Computed values

According to PET-MAD-S 1.6 (machine-learned potential), trigonal ordered Sr0.5Ca0.5AuZn (P-3m1) has a volume of 23.6 A^3/atom.
According to PET-OMat-S (machine-learned potential), tetragonal La2Ni2In (P4/mbm) has a volume of 22.7 A^3/atom.
At the DFT-LDA level, monoclinic YAu (P21/m) shows a volume of 22.2 A^3/atom. In the lab, YAu (Pm-3m) shows a volume of 22.54 Å³/atom (diffraction).
At the r2SCAN meta-GGA level, orthorhombic Pd5SnAs2 (Immm) shows a volume of 17.0 A^3/atom.
According to DFT (PBEsol), tetragonal dizirconium silicide (Zr2Si) (I4/mmm) has a volume of 18.9 A^3/atom. As measured, Zr2Si (I4/mcm) has a volume of 19.39 Å³/atom (diffraction).
At the PET-OMat-S (machine-learned potential) level, monoclinic Hf2Bi3Sb3 (Cm) shows a volume of 26.9 A^3/atom.
According to DFT (PBEsol), orthorhombic CsRbPtBi2 (Cmcm) has a volume of 37.7 A^3/atom.
According to r2SCAN meta-GGA, Sc4Co2Au (R-3m) has a volume of 17.9 A^3/atom.
According to r²SCAN+SOC, NbTi2C3 (P-3m1) has a volume of 10.5 A^3/atom.
At the r²SCAN+rVV10 level, monoclinic CsTiTe2 (C2/c) shows a volume of 40.7 A^3/atom.
At the r²SCAN+D3(BJ)-ATM level, monoclinic aluminum oxide (Al2O3) (P21/c) shows a volume of 9.5 A^3/atom. Experimentally, Al2O3 (R-3c) has a volume of 8.48 Å³/atom (diffraction).
According to r2SCAN meta-GGA, orthorhombic VCr (Imma) has a volume of 12.2 A^3/atom.